## TaMoO$_{4}$ (I4$_{1}$md)
r2SCAN results
shear modulus: 81 GPa
Young's modulus: 218 GPa

## K$_{3}$TaNb$_{2}$O$_{9}$ (Cmm2)
r²SCAN for the defects, against the other code's G0W0 band edges results
n-type doping limit below G0W0's conduction-band bottom: -1.23 eV

## GaTa$_{4}$Se$_{9}$ (P3m1)
r²SCAN+rVV10 results
exfoliation energy: 12.2 meV/Å²

## Hf$_{6}$CN$_{5}$ (C2/m)
r2SCAN results
density: 13.58 g/cm³
energy above competing phases: 11 meV/atom
cohesive energy: 7.60 eV/atom
states at Fermi level: 0.25 per eV per atom

## Ac$_{2}$AgPO$_{2}$ (R3m)
r2SCAN results
energy of formation: -2.39 eV/atom

## Sc$_{4}$SeS$_{4}$ (C2/m)
r2SCAN results
net moment: 0.00 μB/atom

## TlTaO3 (Pm-3m)
PBEsol results
density: 10.97 g/cm³

## Nb$_{3}$Co$_{2}$NiSi$_{3}$ (Pnma), (111) surface
r2SCAN results
work function: 4.30 eV

## MgSnO$_{3}$ (Pnma)
HSE06 results
volume: 10.9 Å³/atom

## La$_{6}$Cu$_{7}$ScO$_{14}$ (R$\bar{3}$)
r²SCANh results
energy of formation: -2.53 eV/atom

## Ti$_{3}$Si$_{2}$ (P6$_{3}$22)
r2SCAN results
calculated band gap: 0.00 eV

## CuAu-ordered CuInTe2 (P-4m2)
r²SCAN+rVV10 results
density: 6.03 g/cm³
energy above competing phases: -24 meV/atom
cohesive energy: 3.28 eV/atom
expt.: CuInTe2 (I-42d): cohesive energy 2.78 eV per atom (mass spectrometry); CuInTe2 (chalcopyrite, I-42d): density 6.1 g/cm³

## Ba7Sr6Cd(O2)14 (P-1), (032) surface
r2SCAN results
ionization energy: 4.21 eV

## Ti$_{3}$VO$_{6}$ (Pc)
r2SCAN results
volume: 10.3 Å³/atom

## CdGeI4 (P-3m1)
G0W0@r²SCAN (with r²SCAN's spin-orbit coupling added) results
calculated least direct gap by G0W0 with spin-orbit coupling: 3.02 eV
calculated excess of the least direct gap over the band gap by G0W0 with spin-orbit coupling: 0.16 eV

## TlCu$_{3}$S$_{2}$ (C2/m)
r²SCAN+rVV10 results
energy of formation: -0.29 eV/atom
expt.: formation enthalpy -159.2 kJ/mol (298 K, EMF)

## SiO$_{2}$ (Ia$\bar{3}$d)
r2SCAN results
volume: 17.2 Å³/atom
expt.: SiO2 (P3121): volume 12.62 Å³/atom (diffraction)

## NaSrWReO8 (I-4)
a hybrid's calculation of manganese's light (HSE06 ΔSCF on r²SCAN+U's structure, scaled to measurement) results
energy of Mn²⁺'s emission: 2.48 eV

## YNi$_{3}$P$_{3}$ (I4/mmm), (001) surface, NSP calculation
PBEsol results
surface energy: 0.90 J/m2

## B-Nb2O5 (C2/c), (111) surface, on: cation
r2SCAN results
adsorption energy of H2O on a metal or metalloid ion: -1.25 eV
adsorption energy of NH3 on a metal or metalloid ion: -1.25 eV
adsorption energy of H2O on a metal or metalloid ion less that of NH3: 0.00 eV

## LiAl5Te8 (P-42m)
derived from HSE06, and from the study of doping limits (r²SCAN, against HSE06's band edges) results
span between the two doping limits: 1.04 eV

## SrLa8Zr7N16 (P-1), (11-3) surface
r2SCAN results
work function: 1.56 eV

## CsNO$_{3}$ (R3m)
r²SCAN+rVV10 results
energy of formation: -1.12 eV/atom
expt.: CsNO3 (P31): formation enthalpy -506 kJ/mol (298 K)

## luzonite-type In$_{0.25}$Ga$_{0.75}$P
r²SCANh results
volume: 21.4 Å³/atom

## MgSnP2 (Pna21)
HSE06 results
calculated band gap: 2.21 eV

## Sc$_{2}$O$_{2}$(SeO$_{3}$) (P2$_{1}$/c)
r2SCAN results
energy of formation: -2.75 eV/atom

## Lu$_{3}$O$_{3}$(OH)Se (R$\bar{3}$m)
optB86b-vdW results
volume: 13.9 Å³/atom

## WP$_{6}$O$_{9}$ (P6$_{3}$/mmc)
r2SCAN results
shear modulus: 92 GPa
Young's modulus: 225 GPa

## K$_{2}$Hf$_{3}$Pd$_{9}$As$_{3}$P$_{4}$ (Pm)
r²SCAN+rVV10 results
energy of formation: -0.76 eV/atom

## Mg$_{2}$Ti$_{3}$Pd$_{17}$Au$_{6}$ (R$\bar{3}$m), (0001) surface, slab: large
RPBE results
adsorption energy of H by RPBE: 0.17 eV
adsorption energy of OH by RPBE: 1.47 eV
adsorption energy of H less that of OH by RPBE: -1.30 eV

## CuMg$_{8}$Ni$_{15}$O$_{24}$ (Cmm2)
r²SCAN+U results
volume: 9.2 Å³/atom

## FeW$_{4}$(N$_{3}$)$_{23}$NBr (P1)
r²SCAN+rVV10 results
volume: 14.8 Å³/atom